DFT results

tantalum titanium nitride Ta5TiN6 (Imm2)
functional: r²SCAN
volume: 11.2 Å³/atom

Hf-Fe-Ni compound Hf4FeNi (P4/mmm)
functional: HSE12
volume: 17.8 Å³/atom

LuY2F3Br6 (C2/m)
functional: vdW-DF
volume: 30.5 Å³/atom

Cu3Y3SiGe2 (P-62m)
functional: r²SCAN
volume: 18.4 Å³/atom

YZn3Al2 (P6/mmm)
functional: HSE06
volume: 17.9 Å³/atom

scandium indium selenide ScInSe2 (P6_3/mmc), ε_biax = -1% in the (0001) plane
functional: PBEsol
volume: 23.8 Å³/atom

rhombohedral elemental bismuth (R-3m)
functional: PET-OMAD-S (machine-learned potential)
volume: 34.4 Å³/atom
measured: volume = 35.39 Å³/atom (diffraction)

B1 beryllium telluride
functional: OFR2
volume: 19.0 Å³/atom